First-principles data

- Cs2NaGaBr6 [Fm-3m, No. 225]: r2SCAN+rVV10 magnetic moment per atom 0.00 μB/atom
- MgFe2SiN4 [Pmn2_1, No. 31]: DFT-r2SCAN magnetic moment per atom 0.00 μB/atom
- Na2CuAlP2 [P-4m2]: r2SCAN+rVV10 magnetic moment per atom 0.00 μB/atom
- MgAl2S4 [Imma]: DFT-r2SCAN magnetic moment per atom 0.00 μB/atom
- ZrCl3 [P6322]: r2SCAN+rVV10 magnetic moment per atom 0.25 μB/atom
- ordered FeSe1.5S0.5 [P2_1, No. 4]: r2SCAN+rVV10 magnetic moment per atom 0.00 μB/atom
- KSb(BO3)2 [R-3c, No. 167]: DFT-r2SCAN magnetic moment per atom 0.00 μB/atom
- K2Pb2S3 [I2_13, No. 199]: r2SCAN+rVV10 magnetic moment per atom 0.00 μB/atom
- CaPt3As2 [Imma, No. 74]: DFT-r2SCAN magnetic moment per atom 0.00 μB/atom
- YFe2H5 [P4/nmm, No. 129]: DFT-r2SCAN magnetic moment per atom 0.52 μB/atom
- NaFeRhO4 [Pc, No. 7]: r2SCAN+U magnetic moment per atom 0.00 μB/atom
- Li3Ni4O8 [P-1, No. 2]: r2SCAN+U (remark: the magnetic order is undecided) magnetic moment per atom 0.07 μB/atom
- RbHgScF6 [Amm2, No. 38]: r2SCAN+rVV10 magnetic moment per atom 0.00 μB/atom
- Hg3As2O6 [P-31m, No. 162]: r2SCAN+rVV10 magnetic moment per atom 0.00 μB/atom
- Ho5In3 [I4/m, No. 87]: DFT-r2SCAN (remark: 4f moments left out; the magnetic order is undecided) magnetic moment per atom 0.15 μB/atom
- Li3CaMg2N3 [P63/mmc]: DFT-r2SCAN magnetic moment per atom 0.00 μB/atom
- L10 FeNi [P4/mmm]: DFT-r2SCAN magnetic moment per atom 1.76 μB/atom; vs measured: Fe0.5Ni0.5 (alloy, Fm-3m): saturation moment per atom 1.65 μB (magnetisation)
- Li4SiBr8 [P-42m, No. 111]: DFT-r2SCAN magnetic moment per atom 0.00 μB/atom
- MnV(BO3)2 [P-1]: r2SCAN+rVV10 magnetic moment per atom 0.00 μB/atom
- K2PtBi [Amm2]: DFT-r2SCAN magnetic moment per atom 0.08 μB/atom
- SiH2F2 [P2_1/c, No. 14]: r2SCAN+D3 magnetic moment per atom 0.00 μB/atom
- FePd3B [Pnma]: DFT-r2SCAN magnetic moment per atom 0.00 μB/atom
- LiMg2NTe [P4/mmm, No. 123]: DFT-PBE magnetic moment per atom 0.00 μB/atom
- Pu2MgRu [I4/mmm, No. 139]: DFT-PBE magnetic moment per atom 0.00 μB/atom